First-principles data

ZnS2C2Se6F6 (R-3, no. 148)
functional: r2SCAN+D3(BJ)
remark: doubtful: the gap is so narrow that the bands may be crossed or inverted
computed smallest direct gap: 0.341 eV

PdPtSe2O6 (P-1, no. 2), -3% uniaxial strain along [001], other dimensions held
functional: HSE06
computed smallest direct gap: 2.831 eV

O1-nickel dioxide
functional: PET-OMAD-S+D3(BJ) (machine-learned potential)
volume: 9.8 Å³/atom

Ba5LiZn4 (P4/mmm, no. 123)
functional: WC
formation energy: -0.02 eV/atom

C2H8IN (C2/m, no. 12), at 4.5 GPa
functional: rVV10
electron effective mass: 0.63 m_e

C16H4Cl4N4 (P-1, no. 2), -0.5% biaxial strain in the (001) plane
functional: HSE06+D3(BJ)
computed smallest direct gap: 2.349 eV
energy relative to the unstrained cell: 0.014 meV/atom
mean in-plane stress, positive in tension: -0.056 GPa

B2 FeRh (Pm-3m)
functional: PBEsol
volume: 13.0 Å³/atom
measured: volume = 13.41 Å³/atom (diffraction)

PtVMoTe6 (Cm, no. 8)
functional: r2SCAN+rVV10
computed band gap: 0.00 eV